DFT results

karrooite (magnesium dititanate) in Cmcm, no. 63 | SG4 | atomic volume: 11.3 Å3/atom; vs lab value: volume 11.37 Å³/atom (diffraction)
Ba$_{2}$TiRuO$_{6}$ in P4/mmm, no. 123, P4/mmm order with 33% unlike pairs | PBEsol | atomic volume: 12.5 Å3/atom
Li$_{2}$MnCl$_{4}$ in I$\bar{4}$, no. 82 | HSE06 | direction-averaged hole mass m$_{h}$ (harmonic mean): 2.398 m0 | largest local magnetic moment (spin contribution): 4.544 Bohr magnetons
SrFeSb2O6 in R3 | MACE-MPA-0 (machine-learned potential) | VRH shear modulus G: 14.55 GPa | E$_{VRH}$: 38.67 GPa | elastic stiffness constant C$_{11}$: 80.28 GPa | elastic stiffness constant C$_{12}$: 52.82 GPa | elastic stiffness constant C$_{13}$: 17.66 GPa | elastic stiffness constant C$_{33}$: 41.05 GPa
CuZnHgBS$_{4}$ in I$\bar{4}$, no. 82 | PET-OMAD-S (machine-learned potential) | atomic volume: 17.4 Å3/atom
niobium monosulfide in P$\bar{6}$m2, no. 187, -2% biaxial strain in the (10-10) plane | HSE06 | theoretical E$_{g}$: 0.00 eV
InGaTi$_{5}$Sb$_{7}$ in R3m, no. 160 | PET-OMat-S (machine-learned potential) (remark: without LO-TO splitting) | highest Γ-point phonon frequency: 257 cm^-1
C12H32N2S9 in C2 | rVV10 | min. optical phonon freq. at Γ (imag. as negative): 30.27 cm^-1
La$_{5}$As$_{4}$Bi in I4/mmm, no. 139, -3% uniaxial strain along [110] | SevenNet-0 (machine-learned potential) | atomic volume: 30.5 Å3/atom
PO$_{2}$ in I4$_{1}$/amd, no. 141 | PBEsol | DOS within ~0.2 eV of E$_{F}$: 0.317 states/eV per atom
ordered NiS$_{0.5}$Se$_{0.5}$ in P4$_{2}$/mcm, no. 132 | PET-OMat-S (machine-learned potential) | atomic volume: 17.3 Å3/atom
Rb2TeCl4Br2 in I4/mmm, +1.6% uniaxial strain along [110] | r2SCAN | effective mass of electrons: 0.53 m0
MgCdSeTe in R3m, no. 160 | PBEsol | θ$_{D}$ from the mean sound velocity: 185.0 K
Cr$_{5}$NiSe$_{8}$ in P2/m, no. 10, on the lattice of Cr5NiS8 | r2SCAN (remark: doubtful) | DOS within ~0.4 eV of E$_{F}$: 0.200 states/eV per atom | spin polarization ratio near the Fermi energy: 76.11 % | largest local magnetic moment (spin contribution): 3.224 Bohr magnetons
KAg$_{3}$ZnC$_{6}$N$_{6}$ in P312, no. 149, on the lattice of KAg3CdC6N6 | DSH | theoretical min. direct gap: 6.254 eV
orthorhombic copper zinc silicon selenide, at 0.5 GPa | r2SCAN | atomic volume: 21.0 Å3/atom